{"formula": "CuAu-ordered CuInS2", "sg": "P-4m2", "case": "+1% uniaxial strain along [100]", "xc": "GGA-PBE", "atomic volume [Å3/atom]": 22.1, "measured": "unstrained CuInS2 (I-42d): volume = 21.20 Å³/atom (diffraction)"}
{"formula": "SnZrWSe6", "sg": "P3m1", "xc": "rev-vdW-DF2", "mass density [g/cc]": 6.726, "⟨dNN⟩ [Å]": 2.660, "a [Å]": 3.672, "c [Å]": 18.34, "mean bond length between the W site and its 6 nearest neighbours [Å]": 2.607}
{"formula": "arsenic", "case": "atomically thin sheet, +2% uniaxial strain in its plane, at right angles to a shortest lattice vector", "xc": "revTPSS", "direction-averaged hole mass mh (harmonic mean) [mₑ]": 0.135, "E_strained − E_unstrained [meV/atom]": 0.602, "uniaxial membrane stress (negative in compression) [N/m]": 0.242}
{"formula": "Sr2TiNbO6", "sg": "P4/mmm", "case": "at 4 GPa", "xc": "GGA-PBEsol", "D(E) averaged from about 0.2 eV below to about 0.2 eV above EF [states/eV per atom]": 0.192}
{"formula": "ZnHg2STe2", "sg": "P3m1", "xc": "GGA-PBEsol", "softest optical mode frequency at q = 0 (negative if unstable) [cm-1]": 18.29}
{"formula": "zinc blende Si₀.₅Sn₀.₅", "case": "+2% uniaxial strain along [111], other dimensions held", "xc": "rSCAN", "me* [mₑ]": 0.14}
{"formula": "Ag₄PdCuSn₂", "sg": "No. 6", "case": "+1.5% biaxial strain in the (001) plane", "xc": "PET-OMat-S (machine-learned potential)", "atomic volume [Å3/atom]": 18.2}
{"formula": "Sc₂Al₃BN₆", "sg": "No. 156", "case": "on the lattice of Ga2Al3BN6", "xc": "GGA-PBEsol", "theoretical Eg (direct) [eV]": 2.054}
{"formula": "Ti₂CN", "sg": "No. 65", "case": "+3% shear strain between [100] and [010]", "xc": "MACE-MPA-0 (machine-learned potential)", "E_strained − E_unstrained [meV/atom]": 5.938, "τ_shear [GPa]": 6.465}
{"formula": "AgLiTa₂S₆", "sg": "No. 65", "xc": "rev-vdW-DF2", "atomic volume [Å3/atom]": 20.0}
{"formula": "Pb₂CGe", "sg": "No. 160", "xc": "r2SCAN+SOC", "D(E) averaged from about 0.2 eV below to about 0.2 eV above EF [states/eV per atom]": 0.195}
{"formula": "ordered SiS₀.₅Se₁.₅", "sg": "No. 5", "xc": "GGA-PBEsol", "atomic volume [Å3/atom]": 24.5}
{"formula": "Mn2Cu3Ga", "sg": "P63/mmc", "xc": "GGA-PBE", "a [Å]": 4.875, "c [Å]": 7.820}
{"formula": "AlTaO4", "sg": "C2/m", "case": "+1.5% uniaxial strain along [010]", "xc": "HSE06@PBE", "theoretical bandgap energy [eV]": 5.92}
{"formula": "TiNbCo4Al2", "sg": "R-3m", "xc": "PET-OMat-S (machine-learned potential)", "enthalpy of formation [eV/atom]": -0.52}
{"formula": "BaFe₂SnO₆", "sg": "No. 123", "xc": "PET-OMat-S (machine-learned potential)", "softest optical mode frequency at q = 0 (negative if unstable) [cm-1]": -145.2}
{"formula": "Sr₂GaSbO₆", "sg": "No. 127", "xc": "GGA-PBEsol", "a [Å]": 5.493, "c [Å]": 8.140, "mass density [g/cc]": 6.257, "⟨dNN⟩ [Å]": 2.090, "minimum distance from Ga to any other atom [Å]": 1.943, "measured": "Sr2GaSbO6 (tetragonal, I4/m): density = 6.22 g/cm³"}
{"formula": "4H-gallium(III) nitride", "sg": "No. 186", "case": "started as P63mc", "xc": "GW (G0W0 from PBE)", "theoretical Eg (direct) [eV]": 2.042, "measured": "GaN (2H, P63mc): band gap = 3.39 eV (direct)"}
{"formula": "HfSiC₂", "sg": "No. 186", "case": "P3m1 order with 50% unlike pairs", "xc": "TASK", "theoretical bandgap energy [eV]": 1.73}
{"formula": "TiVCN", "sg": "P3m1", "xc": "GGA-PBE", "enthalpy of formation [eV/atom]": -0.70}
{"formula": "ordered Cd₀.₅Zn₀.₅S", "sg": "No. 115", "case": "-0.5% biaxial strain in the (110) plane", "xc": "PBE+D3", "atomic volume [Å3/atom]": 22.0}
{"formula": "hexagonal Ni2In", "sg": "P63/mmc", "case": "at 16 GPa", "xc": "GGA-PBE", "remark": "doubtful: the average over energy may be far from the value at the Fermi level itself, and can even change the other way", "D(E) averaged from about 0.2 eV below to about 0.2 eV above EF [states/eV per atom]": 0.588}
{"formula": "ordered Sn₀.₂₅Ge₀.₇₅", "sg": "No. 187", "xc": "GGA-PBE", "atomic volume [Å3/atom]": 27.0}
{"formula": "α-lithium nitride", "xc": "GGA-PBE", "remark": "without LO-TO splitting", "highest Γ-point phonon frequency [cm-1]": 667}
{"formula": "RhAl₅", "sg": "No. 38", "case": "+3% uniaxial strain along [010]", "xc": "PW91", "D(E) averaged from about 0.2 eV below to about 0.2 eV above EF [states/eV per atom]": 0.394}
{"formula": "Ta₃VO₁₀", "sg": "No. 6", "case": "+1% uniaxial strain along [100]", "xc": "r2SCAN meta-GGA", "maximum distance from V to its first-shell neighbors [Å]": 1.752, "average transverse strain [%]": -0.202}
{"formula": "ordered InP₀.₅As₀.₅", "sg": "No. 115", "xc": "GFN1-xTB (tight binding)", "remark": "without LO-TO splitting", "highest Γ-point phonon frequency [cm-1]": 327}
{"formula": "MgCuSn₂H₆", "sg": "No. 38", "xc": "GGA-PBE", "mass density [g/cc]": 3.873, "⟨dNN⟩ [Å]": 1.613, "a [Å]": 6.024, "cell parameter along the b axis [Å]": 3.343, "c [Å]": 14.11, "mean bond length between the Cu site and its 4 nearest neighbours [Å]": 1.747}
{"formula": "AuAlSe₂", "sg": "No. 31", "case": "-1.2% uniaxial strain along [100]", "xc": "PBE+D3(BJ)", "remark": "doubtful: the gap is so narrow that the bands may be inverted", "direction-averaged hole mass mh (harmonic mean) [mₑ]": 0.248}
{"formula": "lutetium tantalate", "sg": "No. 7", "xc": "r2SCAN meta-GGA", "atomic volume [Å3/atom]": 12.2, "measured": "LuTaO4 (P2/c): volume = 11.92 Å³/atom (diffraction)"}
{"formula": "Cd₆SSe₄Te", "sg": "No. 156", "xc": "HSE03", "theoretical Eg (direct) [eV]": 0.598}
{"formula": "In2AlSb3", "sg": "P3m1", "case": "+2% uniaxial strain along [11-20]", "xc": "LAK", "atomic volume [Å3/atom]": 35.5}